Simulation summary

cubic perovskite SrCoO₃ (-2.4% biaxial strain in the (001) plane, other dimensions held) was studied in optB88-vdW, where its density of states within about 0.2 eV of the Fermi level equals 0.673 states/eV per atom, its spin polarisation near the Fermi level equals -76.01 % and its largest spin moment on one atom equals 1.821 μB. Experimentally, unstrained SrCoO3 (cubic perovskite, Pm-3m) has an ordered moment of 2.1 μB (polycrystal, for Co, electrochemical synthesis).

rock-salt YSb (at 6 GPa) was studied in DFT (PBE), where its density of states within about 0.2 eV of the Fermi level equals 0.144 states/eV per atom.

Within r2SCAN meta-GGA, Cs2AuBiBr6 in P4/mmm (at 4 GPa) (remark: doubtful) is found to have a density of states within about 0.2 eV of the Fermi level of 0.136 states/eV per atom.

Within r2SCAN meta-GGA, Ba₂HfNbO₆ in P4/mmm, no. 123 is found to have a density of states within about 0.2 eV of the Fermi level of 0.242 states/eV per atom.

Within AM05, BaNaAl₈ in Cmmm, no. 65 (remark: doubtful) is found to have a density of states within about 0.2 eV of the Fermi level of 0.263 states/eV per atom.

Within optB88-vdW, ZrNbN₂ in P6̄m2, no. 187 (-0.5% biaxial strain in the (0001) plane) is found to have a density of states within about 0.2 eV of the Fermi level of 0.374 states/eV per atom, a mean Fermi velocity of 4.186 10⁵ m/s, an energy relative to the unstrained cell of 0.952 meV/atom and a mean in-plane stress, positive in tension of -3.145 GPa.

InBi in P4/nmm, no. 129 was studied in DFT (PBE), where its density of states within about 0.2 eV of the Fermi level equals 0.292 states/eV per atom and its mean Fermi velocity equals 6.464 10⁵ m/s.

Within vdW-DF-cx, stannite Cu₂MnSnS₄ (+2.25% biaxial strain in the (001) plane) is found to have a density of states within about 0.2 eV of the Fermi level of 0.145 states/eV per atom, a spin polarisation near the Fermi level of 17.17 % and a largest spin moment on one atom of 4.129 μB. In experiments on Cu2MnSnS4 (I-42m), the ordered moment is 4.28 μB (for Mn, at 2 K, by neutron diffraction, on a single crystal).